Computed values

Task: estimate the PET-OMAD-S (machine-learned potential) result for wurtzite CdSe.
Answer: atomic volume 28 Å³ per atom
When it is measured, the volume is 28.05 Å³/atom (diffraction).

Task: estimate the PBEsol result for TiMo3Al2C2 (P3m1).
Answer: atomic volume 13 Å³ per atom

Q: What does PBE+D3(BJ) give for K (Im-3m)?
A: The atomic volume is 69 Å³ per atom.
In experiments on K (Im-3m), the volume is 75.62 Å³/atom (diffraction).

Q: What does vdW-DF-C09 give for AgGaTe2 (I-42d)?
A: The atomic volume is 31 Å³ per atom.
Measurements on it find a volume of 29.51 Å³/atom (diffraction).

Q: What does LDA give for C2 Nb1 Zr1 (P4/mmm) (1/1 superlattice)?
A: The atomic volume is 12 Å³ per atom.

Task: estimate the Tersoff (force field) result for Si.
Answer: atomic volume 20 Å³ per atom
Experiment gives it a volume of 20.02 Å³/atom (diffraction).

Q: What does LDA give for Ga1 N2 Sc1 (P3m1)?
A: The atomic volume is 13 Å³ per atom.

Task: estimate the LDA result for fluorite CdF2 (Fm-3m) (biaxially strained by -0.8% in the (001) plane).
Answer: atomic volume 12 Å³ per atom
Measurements on unstrained CdF2 (Fm-3m) find a volume of 13.03 Å³/atom (diffraction).